When Sn2NiAg5 (space group Pmm2) (uniaxially strained by -1% along [100]) is calculated with DFT (LDA), the atomic volume is 16.6 Å3/atom. When NaTl-type CdLi is calculated with DFT (r2SCAN), the atomic volume is 18.5 Å3/atom. We ran DFT-PBEsol on NiPt2Fe (space group Cmmm) and found that its atomic volume is 13.1 Å3/atom. When W2NbTa2C5 (space group R-3m) is calculated with CHGNet 0.3.0 (machine-learned potential), the atomic volume is 11.0 Å3/atom. When NbWMo2Se8 (space group Pmm2) (+1.6% biaxial strain in the (010) plane) is calculated with PBE+D3(BJ), the atomic volume is 20.6 Å3/atom. We ran DFT-PBEsol on WMo4C5 (space group Amm2) (-0.8% biaxial strain in the (001) plane) and found that its atomic volume is 10.1 Å3/atom. When AuLi2P (space group P6_3/mmc) (+2.4% isotropic strain within the (0001) plane) is calculated with DFT (r2SCAN), the atomic volume is 15.9 Å3/atom. We ran DFT (r2SCAN) on NbZrN2 (space group P4/mmm) and found that its atomic volume is 11.4 Å3/atom. When Au2KRb (space group Fm-3m) is calculated with optB88-vdW, the atomic volume is 30.6 Å3/atom. When 2H-tantalum(IV) sulfide (space group P6_3/mmc) is calculated with DFT (LDA), the atomic volume is 18.1 Å3/atom. As measured, it has a volume of 19.18 Å³/atom (diffraction). We ran DFT-PBE on Pt3Co3Fe2 (space group Pmmm) and found that its atomic volume is 13.1 Å3/atom. When Ga5P3As2 (space group I-4m2) is calculated with GFN1-xTB (tight binding), the atomic volume is 23.0 Å3/atom.